## Mn5PtNi6 in Pmmm, orthorhombic
HISS results
max. atomic spin moment m_s: 4.130 μ_B

## thortveitite-type Sc2Ge2O7 in C2/m, Re substituting for Ge, 1 in 6
r²SCAN results
remark: doubtful: two programs disagree under PBEsol
max. atomic spin moment m_s: 0.520 μ_B

## high-pressure Ama2 LiBH4, neutral Cu_{i}, 48-atom supercell
LDA results
max. atomic spin moment m_s: 0.124 μ_B

## MnPtSe2S2 in P2/m
r²SCAN results
remark: not the ground state
max. atomic spin moment m_s: 3.287 μ_B

## CdMnBr4 in R-3m
LDA results
max. atomic spin moment m_s: 4.335 μ_B

## TiTaO4 in P2/c, monoclinic, (001) surface plane, 5.0 Å slab
r²SCAN results
max. atomic spin moment m_s: 0.415 μ_B

## K2VBr6 in Fm-3m, cubic, (111) surface plane, 11.7 Å slab
HISS results
max. atomic spin moment m_s: 1.104 μ_B

## Zr3FeN in Cmcm, Co substituting for Fe, 1 in 6
GGA-PBEsol results
remark: doubtful
max. atomic spin moment m_s: 0.229 μ_B

## Rb2Co2NiS4 in Fmmm, orthorhombic, (110) surface plane, 7.3 Å slab
vdW-DF2 results
max. atomic spin moment m_s: 1.542 μ_B

## NaLiMn2Cl6 in R3, rhombohedral
HSE results
max. atomic spin moment m_s: 4.591 μ_B

## ErAgTe2 in P-42_1m, tetragonal
MVS results
max. atomic spin moment m_s: 3.581 μ_B

## MnBr2 in P6_3mc, hexagonal, ultrathin sheet, 2 layers thick
EV93 results
max. atomic spin moment m_s: 4.466 μ_B

## InGaZnO4 in R3m, Ir substituting for Ga, 1 in 4
r2SCAN+D3(BJ)-ATM results
remark: doubtful: differences from other cells or methods may come from unequal k-meshes, smearings or other settings
max. atomic spin moment m_s: 1.111 μ_B

## MoPt15N32 in R-3, rhombohedral
LDA results
remark: doubtful: the moment doesn't fit the electron count, so bands are partly filled on this k-mesh
max. atomic spin moment m_s: 1.752 μ_B

## MnSn4Te5 in I4, tetragonal
r²SCAN results
remark: not the ground state
max. atomic spin moment m_s: 4.355 μ_B

## FeBi2SnO6 in P2_1/c, monoclinic
r2SCAN+rVV10 results
max. atomic spin moment m_s: 3.535 μ_B

## V2Pt9Au in P4/mmm, tetragonal, Co_{Pt} (site 4 of 4), site fraction 1/18
r2SCAN+rVV10 results
max. atomic spin moment m_s: 2.156 μ_B

## CaLaPTe in R3m, rhombohedral, neutral V_{La}, 28-atom supercell
LDA results
remark: doubtful: differences from other cells or methods may come from unequal k-meshes, smearings or other settings
max. atomic spin moment m_s: 0.000 μ_B

## FeCoPtNi in I-4m2, tetragonal, (100) surface plane, 7.3 Å slab
HSE results
max. atomic spin moment m_s: 3.469 μ_B

## LiCeSn2 in Cmcm, orthorhombic, (001) surface plane, 6.8 Å slab
PBEsol+SOC results
remark: doubtful: the run may have ended in a false, metastable or unconverged electronic or spin state
max. atomic spin moment m_s: 0.654 μ_B
maximum absolute site-resolved orbital moment m_orb: 0.808 μ_B

## LiFeSn2O6 in C2/c, monoclinic, (001) surface plane, 11.0 Å slab
r2SCAN+rVV10 results
remark: not the ground state; doubtful: the result may have an error that comes from the set-up or the analysis
max. atomic spin moment m_s: 3.991 μ_B

## Ag2FeCuAs2O8 in P-4
N12-SX results
max. atomic spin moment m_s: 3.591 μ_B

## BaGd2PdO5 in P4/mbm
r²SCAN results
max. atomic spin moment m_s: 6.907 μ_B

## AgCuF3 in Pnma, orthorhombic, (100) surface plane, 5.5 Å slab
WC results
remark: doubtful
max. atomic spin moment m_s: 0.000 μ_B

## TiCr2Te6 in C2/m, monoclinic
HISS results
max. atomic spin moment m_s: 3.430 μ_B

## PdCuBr6 in C2/m, monoclinic, ultrathin sheet, 2 layers thick
r2SCAN+D3(BJ) results
max. atomic spin moment m_s: 0.492 μ_B

## Gd2S3 in Pnma, orthorhombic
GGA-PBEsol results
max. atomic spin moment m_s: 6.926 μ_B

## CuCrO2 in C2/m, monoclinic
GGA-PBEsol results
max. atomic spin moment m_s: 2.661 μ_B
expt.: CuCrO2 (R-3m): ordered moment 2.8 μB (for Cr, give or take 0.2, the largest moment of an elliptical helix, at 5 K, by neutron diffraction, on a single crystal)

## Ca4Mg3CoS8 in Fmm2, orthorhombic
GGA-PBEsol results
max. atomic spin moment m_s: 0.854 μ_B

## Ag2Te3Mo3O16 in C2, monoclinic, neutral Te_{i}, 24-atom supercell
GGA-PBEsol results
remark: doubtful: differences from other cells or methods may come from unequal k-meshes, smearings or other settings
max. atomic spin moment m_s: 0.785 μ_B

## AgNi2AsO6 in R3, rhombohedral
AM05 results
max. atomic spin moment m_s: 1.383 μ_B

## Sr6V4AsO15 in R3m, rhombohedral
GGA-PBEsol results
max. atomic spin moment m_s: 0.330 μ_B